cubic BaF6W [Fm-3m, No. 225], +1% uniaxial strain along [001] by DFT (PBEsol) -> lowest zone-centre optic mode frequency (negative when imaginary) 31.27 cm-1
orthorhombic ordered Zn0.4Cd0.6S0.2Se0.8 [Imm2, No. 44], +0.75% biaxial strain in the (001) plane by PET-OMAD-S+D3(BJ) (machine-learned potential) -> strain energy E_s 0.440 meV per atom, avg. in-plane stress (+ = tension) 0.381 GPa
monoclinic zirconium(IV) oxide [C2/m, No. 12], on the lattice of SnO2 by r2SCAN meta-GGA -> average nearest-neighbour interatomic distance 2.038 angstrom, ⟨d⟩ from the Zr site to its 6 NNs 2.076 angstrom
tetragonal ordered BeS0.5Se0.5 [P-4m2, No. 115], -0.8% uniaxial strain along [110] by PBEsol+D3(BJ) -> calculated minimum direct energy gap 2.464 eV
cubic AlIrV6 [Pm-3, No. 200] by MS-B86bl -> near-Fermi-level density of states (DOS, window half-width ≈ 0.2 eV) 0.881 states/eV per atom
Ba2SrO3 [Immm] by r2SCAN meta-GGA -> effective mass of electrons 0.51 m_e
rhombohedral B4Ni [R-3m, No. 166], +1% biaxial strain in the (0001) plane by r2SCAN meta-GGA -> a-axis lattice constant 2.932 angstrom, cell parameter along the c axis 14.86 angstrom, density ρ 4.588 g/cm³, average nearest-neighbour interatomic distance 1.753 angstrom, shortest B nearest-neighbour distance 1.678 angstrom, longest B–X distance (X = first-shell neighbor) 2.090 angstrom
TaMo5 [Cmmm] by HSE06 hybrid DFT -> lowest zone-centre optic mode frequency (negative when imaginary) 163.2 cm-1
FeNi4 [Immm] by DFT (PBEsol) -> bulk modulus 224 GPa
MoO3-II [P21/m] by HSE06 hybrid DFT -> calculated minimum direct energy gap 4.239 eV; vs observed: MoO3 (orthorhombic alpha-MoO3, Pnma): smallest direct gap 3.2 eV (nanostructure, diffuse reflectance spectroscopy)
trigonal AuHfTi [P-3m1, No. 164], on the lattice of TiNbAu by DFT (PBEsol) -> near-Fermi-level density of states (DOS, window half-width ≈ 0.2 eV) 1.053 states/eV per atom, unscreened plasma energy averaged over polarisation directions 3.399 eV, bare in-plane plasma frequency ω_p,ab 3.213 eV, ħω_p,c 3.742 eV, ρ × λ (directional average) 12.02 10⁻¹⁶ Ω m², ρ_0λ within the basal plane 13.36 10⁻¹⁶ Ω m²
rhombohedral AsAuSi [R3m, No. 160] by PBEsol+D3 -> directional harmonic mean hole mass ⟨1/m_h*⟩⁻¹ 0.249 m_e
Cu [Fm-3m] by MEAM (force field) -> atomic volume 11.8 Å3/atom; vs observed: volume 11.49 Å³/atom (180 K, diffraction)
trigonal IrNaTe2 [P-3m1, No. 164] by SevenNet-0 (machine-learned potential) -> atomic volume 26.1 Å3/atom
orthorhombic Nb3Pd [Cmmm, No. 65] by BEEF-vdW (remark: doubtful) -> near-Fermi-level density of states (DOS, window half-width ≈ 0.2 eV) 0.896 states/eV per atom
Sc2Y3AlN6 [Cmmm] by DFT (PBEsol) -> atomic volume 12.4 Å3/atom